DFT results

When LaLuCO (space group #160) (uniaxial strain ε = +1.5% along [0001]) is calculated with SevenNet-0 (machine-learned potential), the volume is 16.7 Å³/atom.

When Mg2InGa3O8 (space group #166) (+1.6% equibiaxial strain in (0001), other strain components zero) is calculated with PBEsol, the strain energy Es is 6.148 meV atom⁻¹ and the mean biaxial stress (tension positive) is 5.797 GPa.

We ran PBEsol on Mo4MnFeB4 (space group #83) (biaxially strained by +1% in the (001) plane) and found that its magnetic moment per atom is 0.39 Bohr magnetons per atom.

We ran PBE+U on K2VSi3O9 (space group R3) and found that its volume is 14.8 Å³/atom.

We ran PBEsol on violarite (FeNi2S4) (space group #227) (biaxially strained by -0.5% in the (110) plane) and found that its density ρ is 5.095 g/cm3, its average nearest-neighbor distance is 2.131 angstrom, its shortest S–neighbor distance in the first coordination shell is 2.080 angstrom, its longest center-to-vertex distance in the S coordination polyhedron is 2.263 angstrom and its strain perpendicular to the (110) plane is 0.521 %. In experiments on unstrained FeNi2S4 (violarite, spinel type, Fd-3m), the density is 4.725 g/cm³ (298 K, X-ray diffraction).

When bismuth-I (at 6 GPa) is calculated with PBE, the cell parameter a is 4.462 angstrom, the c-axis length is 11.19 angstrom, the density ρ is 10.79 g/cm3, the average nearest-neighbor distance is 3.059 angstrom, the shortest Bi–neighbor distance in the first coordination shell is 3.059 angstrom and the longest center-to-vertex distance in the Bi coordination polyhedron is 3.059 angstrom. In the lab, Bi (R-3m) at ambient pressure shows a = 4.547, c = 11.861 Å (X-ray diffraction). In the lab, Bi (α, R-3m) at ambient pressure shows a density of 9790 kg/m³ (293 K).

When NaAgCl2 (space group #164) is calculated with rSCAN, the me* is 0.43 m₀.

When ZrTa5CN5 (space group #156) is calculated with r²SCAN, the volume is 10.9 Å³/atom.

When Li2Nb4O11 (space group #12) (at 12 GPa) is calculated with rev-vdW-DF2 (remark: doubtful), the me* is 1.04 m₀.

When SnSi2 (space group #191) is calculated with PBEsol, the DOS near EF (about ±0.2 eV) is 0.527 states/eV per atom, the mean Fermi speed is 11.79 10⁵ m/s and the energy relative to the P3m1 phase is 203.1 meV atom⁻¹.

When MgCd2Te3 (space group #156) is calculated with PBE (remark: without LO-TO splitting), the highest-frequency Γ mode without LO–TO splitting is 247 cm-1.

We ran PBE on a sheet of TiVO4 (+1.5% uniaxial strain in its plane, at right angles to a shortest lattice vector) and found that its DOS near EF (about ±0.2 eV) is 0.535 states/eV per atom, its electron spin polarization in an energy window around EF is 100 %, its largest on-site spin moment is 0.978 μ_B, its strain energy Es is 1.713 meV atom⁻¹ and its uniaxial stress as force per unit width (positive for tension) is 1.823 N/m.

We ran r²SCAN on ordered Cd0.5Zn0.5Te (space group #186) (remark: doubtful: it includes the strain energy of another functional's geometry) and found that its E_f is -0.54 eV/atom.

We ran r²SCAN on rock-salt barium selenide (space group #225) (uniaxial strain ε = +3.6% along [111]) and found that its static dielectric constant ε0 is 12.8. Experimentally, unstrained BaSe (Fm-3m) has a static permittivity of 10.7.

When PbSnO2Te (space group #107) (at the lattice parameters of PbSnO2Se) is calculated with PBEsol, the DOS near EF (about ±0.2 eV) is 0.342 states/eV per atom.

We ran PBEsol on hexagonal lithium antimonide (space group #194) and found that its volume is 19.4 Å³/atom. As measured, it has a volume of 19.88 Å³/atom (diffraction).

When Ni4AgZn5 (space group #123) (uniaxial strain ε = +0.75% along [110]) is calculated with PBE, the ⟨ε⊥⟩ is -0.299 %.

We ran PET-OMat-S+D3(BJ) (machine-learned potential) on ordered GaP0.5As0.5 (space group #8) (at the lattice parameters of In2PAs) and found that its incompressibility is 20 GPa.

When LiAgZn2 (space group #225) is calculated with PBEsol, the DOS near EF (about ±0.2 eV) is 0.254 states/eV per atom and the mean Fermi speed is 12.52 10⁵ m/s.

When ScGeSbTe4 (space group #67) is calculated with revPBE, the volume is 32.3 Å³/atom.

We ran r2SCAN+rVV10 on InSbTe3 (space group #12) (remark: doubtful) and found that its DOS near EF (about ±0.2 eV) is 0.244 states/eV per atom.

When Sr3ZrTi2O9 (space group Cmmm) (-1.5% biaxial strain in the (001) plane) is calculated with LDA, the computed minimum direct band gap is 2.436 eV.

When ordered InP0.6Sb0.4 (space group #8) (biaxially strained by +3.6% in the (001) plane) is calculated with PBEsol, the strain energy Es is 19.17 meV atom⁻¹ and the mean biaxial stress (tension positive) is 2.857 GPa.

We ran LDA on Li2ScTa (space group #25) (under uniaxial strain of +1.5% in the [100] direction, other dimensions fixed) (remark: doubtful: the average over energy may be far from the value at the Fermi level itself, and can even change the other way) and found that its DOS near EF (about ±0.2 eV) is 0.766 states/eV per atom.